In experiments on Al (Fm-3m), the mean surface energy is 0.98 J/m². At the GGA-PBEsol level, the aluminum (110) surface (14.2 Å thick film) shows a surface energy σ of 1.15 J/m2.
According to HSE, a 2D slab of thallium(I) oxide (space group R3̄m) (2 ML) has a CBM depth below vacuum of 3.82 eV.
According to MACE-MPA-0 (machine-learned potential), Cu₅Pt (space group P3̄m1) has a single-crystal elastic constant C44 of 48.43 GPa and a Poisson's ratio (Voigt–Reuss–Hill average) of 0.331.
According to GGA-PBEsol, a film with its surfaces parallel to the (110) planes of BiPb (~12 Å thick ({100} of the parent cubic lattice), outermost Pb replaced by Ga) has a mean nearest-neighbor separation of 3.270 Å, a z_max − z_min of the atomic positions of 9.186 Å and a minimum distance d_min from a substitution site to any atom in the rest of the slab of 3.230 Å.
According to PET-MAD-S 1.6 (machine-learned potential), Ag substituting for Zn in Li4Zn4As3P (space group P-43m) (1 in 8) has a substitutional energy of 1.07 eV.
As measured, InN (P63mc) has an electron affinity of 5.8 eV (approximate value). According to HSEsol, the indium nitride (101̄0) surface (12.3 Å thick film) has a CBM depth below vacuum of 4.90 eV.
According to GGA-PBEsol, the Pb₃S₂Se (101̄0) surface (space group P3̄m1) (14.6 Å thick film) has a CBM depth below vacuum of 4.10 eV.
According to GGA-PBEsol, a C substitutional on P (next to 1 Mo, 3 Ta and 2 W) in MoWTaP₃ (space group Cm) (11.1% C-doped) has a unit cell dimension a of 8.439 Å, a b lattice parameter of 3.208 Å, a c-axis lattice parameter of 6.428 Å, a doped-site bond distance d_avg, averaged over the 6 nearest neighbours of 2.337 Å and a change in average atomic volume of -2.992 %.
At the GGA-PBEsol level, the ordered NbAs₀.₅P₀.₅ (010) surface (space group Pc) (4.8 Å thick film) shows a WF of 4.76 eV.
At the GGA-PBE level, a neutral Sb-on-Ga antisite defect in Al₂GaAs₂Sb (space group P3m1) (24-atom supercell, referenced to the pure elements) (remark: doubtful: it includes the strain energy of another functional's geometry) shows an E_form of 2.11 eV.
At the revPBE level, a neutral Ga-on-Al antisite defect (site 3 of 3) in Al₅Ga₂As₇ (space group P1) (28-atom supercell, referenced to the pure elements) (remark: doubtful: it includes the strain energy of another functional's geometry) shows an E_form of 0.31 eV.
At the PET-MAD-S 1.6 (machine-learned potential) level, a Ta substitutional on Hf in Ti₂ZrHfN₄ (space group I4/mmm) (1 in every 4 substituted) shows a substitutional energy of 1.59 eV.
Measurements on HfS2 (P-3m1) find a band gap of 1.99 eV (1T, CdI2-type, 300 K, optical absorption). According to optB86b-vdW, CdI2-type hafnium disulfide has a calculated electronic band gap of 0.82 eV.
According to revPBE, the ordered W₀.₆Mo₀.₄ (100) surface (space group C2/m) (12.8 Å thick film) (remark: doubtful: it includes the strain energy of another functional's geometry) has a surface energy σ of 3.25 J/m2.
According to PW91, the WNb₃ (110) surface (space group Fm3̄m) (9.2 Å thick film) has a WF of 4.53 eV.
At the LDA level, a neutral Te vacancy defect (site 1 of 2) in MoSTe (space group P3̄m1) (36-atom supercell, referenced to the pure elements) (remark: doubtful: it includes the strain energy of another functional's geometry) shows an E_form of 1.80 eV.
Measurements on Ba2PbO4 (I4/mmm) find a volume of 17.44 Å³/atom (diffraction). According to SevenNet-l3i5+D3(BJ) (machine-learned potential), Ruddlesden-Popper barium orthoplumbate (space group I4/mmm) has a volume of 18.1 Å^3/atom.
At the revPBE level, PbSn₃Cs₄I₁₂ (space group Pm) (remark: doubtful: it includes the strain energy of another functional's geometry) shows a formation energy from the elements of -1.03 eV per atom.
At the LDA level, cadmium silicon phosphide (space group P3m1) shows a unit cell dimension a of 3.834 Å and a c-axis lattice parameter of 6.522 Å.
According to r²SCAN, the WSiGe (0001) surface (space group P3₂12) (8.9 Å thick film) has a surface energy σ of 1.62 J/m2.
According to PBE+D3(BJ), SnGeBi2Sb2Te8 (space group Cm) has an energy of mixing ΔE_mix (reference states: SnGeBi₄Te₈ and SnGeSb₄Te₈, both in space group Cm) of 2.837 meV atom⁻¹.
According to MEAM (force field), Ni₃Co₂Fe (space group C2/m) has a bulk modulus B0 of 216 GPa.
At the GGA-PBE level, HfSiC₂ (space group P3m1) shows a unit cell dimension a of 3.325 Å, a c-axis lattice parameter of 11.15 Å, a density ρ of 7.176 g/cm3, a mean nearest-neighbor separation of 1.996 Å and a shortest nearest-neighbor distance of 1.892 Å.
According to r²SCAN, the Mn₂WB₄ (010) surface (space group Immm) (6.2 Å thick film) has a WF of 4.99 eV.
At the GGA-PBEsol level, a neutral Nb vacancy defect in NbPS (space group Immm) (30-atom supercell, referenced to the pure elements) shows an E_form of 2.68 eV.
At the vdW-DF-C09 level, a 2D slab of epsilon-molybdenum(VI) oxide (1L nanosheet) shows a harmonic average of the effective mass of holes over crystal directions of 1.162 m0.
At the r²SCAN+SOC level, the (001) surface of ThB12 (space group Fm-3m) (3.8 Å film) (remark: doubtful) shows a mean density of states in a window of roughly ±0.2 eV centred on EF of 0.135 states/eV per atom.
At the LDA level, a 2D slab of PtSnZr₂S₈ (space group C2/m) (1L nanosheet) shows a VBM depth below vacuum of 6.54 eV.
According to MACE-MPA-0 (machine-learned potential), the epsilon-SnAg₃ (100) surface (4.8 Å thick film) has a surface energy σ of 0.55 J/m2.
According to GGA-PBEsol, a neutral N vacancy (next to 3 In and 1 Sc) in ScInN2 (space group P3m1) (under -2% of biaxial strain in the (0001) plane, 36-atom cell, from the pure elements) has an E_form of 1.86 eV.
According to r²SCAN, a neutral Si vacancy defect (site 1 of 2) in tantalum disilicide (space group P3₂12) (simulation box of 27 atoms) has an avg. 1NN radial relaxation around the defect (+ outward, − inward) of -0.032 Å and a maximum host-atom displacement of 0.109 Å.
At the GGA-PBEsol level, a Sn substitutional on Si (site 2 of 2) in Ti₃TaSi₄ (space group Pmmm) (6.25% Sn-doped) shows a mean density of states in a window of roughly ±0.4 eV centred on EF of 0.600 states/eV per atom.